rock-salt NaBr [Fm-3m] was studied in optB88-vdW, where its TO phonon at Γ equals 141 cm⁻¹. When it is measured, the zone-centre TO phonon is 134 cm⁻¹ (infrared reflectivity oscillator fit).
rocksalt potassium fluoride was studied in PBE+D3, where its highest phonon at Γ with LO-TO splitting equals 315 cm⁻¹ and its LO phonon at Γ equals 315 cm⁻¹. In the lab, it shows a zone-centre LO phonon of 326 cm⁻¹ (cubic).
Within PBE0, A15 Mo3Al [Pm-3n] is found to have a volume of 14.9 Å³/atom.
Within vdW-DF3-opt2, ilmenite-type magnesium titanium trioxide is found to have a bulk modulus of 170 GPa. In the lab, it shows a bulk modulus of 161 GPa (single crystal, high-pressure single-crystal X-ray diffraction).
Within HSE06 hybrid DFT, Na₂Ti₂Sb₂O [I4/mmm] is found to have a volume of 20.7 Å³/atom. As measured, it has a volume of 20.40 Å³/atom (diffraction).
NdAlGe [I4₁md] was studied in BLYP, where its formation energy equals -0.65 eV/atom.
EuZn2P2 [P-3m1] was studied in optB88-vdW, where its spin moment of Eu equals 6.72 μB.
Within optB88-vdW, Fe2P-type Pt₂Ge is found to have a lattice constant a of 6.836 Å and a lattice constant c of 3.545 Å. In the lab, it shows a = 6.68, c = 3.53 Å (Fe2P type).
Within revTPSS, rutile-type chromium(IV) oxide is found to have a spin moment of Cr of 1.74 μB.
chalcopyrite copper aluminum selenide [I4̄2d] was studied in GGA-PBE, where its lattice constant a equals 5.646 Å and its lattice constant c equals 11.156 Å. Measurements on it find a = 5.617, c = 10.922 Å (diffraction).
CsYCdSe₃ [Cmcm] (r2SCAN+rVV10 optimized structure) was studied in an optimally tuned hybrid with spin-orbit coupling, where its computed band gap equals 3.77 eV. Measurements on it find an optical gap of 2.54 eV (for light along the 11.1 Å axis, at an unstated temperature, by optical absorption, on a single crystal).
URu₂Si₂ [I4/mmm] was studied in optB86b-vdW, where its volume equals 16.3 Å³/atom. Measurements on URu2Si2 (I4/mmm) find a volume of 16.32 Å³/atom (diffraction).
Within HSEsol, fluorite uranous oxide is found to have a bulk modulus of 223 GPa. When UO2 (Fm-3m) is measured, the bulk modulus is 210 GPa (298 K, isothermal).
BiMn₂O₅ [Pbam] was studied in DFT-LDA, where its lattice constant a equals 7.313 Å, its lattice constant b equals 8.456 Å and its lattice constant c equals 5.621 Å. Experimentally, it has a = 7.53, b = 8.528, c = 5.754 Å (orthorhombic Pbam, phase P1 (magnetic ground state), 10 K, synchrotron powder XRD, on the paper's own axes).
Within DD-RSH-CAM with spin-orbit coupling, CsBa₂SnS₄Cl [P2₁/c] (r2SCAN+rVV10 optimized structure) is found to have a computed least direct gap of 4.72 eV.
CdP₄ (cadmium tetraphosphide) [P2₁/c] was studied in BLYP, where its computed least direct gap equals 0.86 eV. When CdP4 (P21/c) is measured, the band gap is 1.0 eV (monoclinic).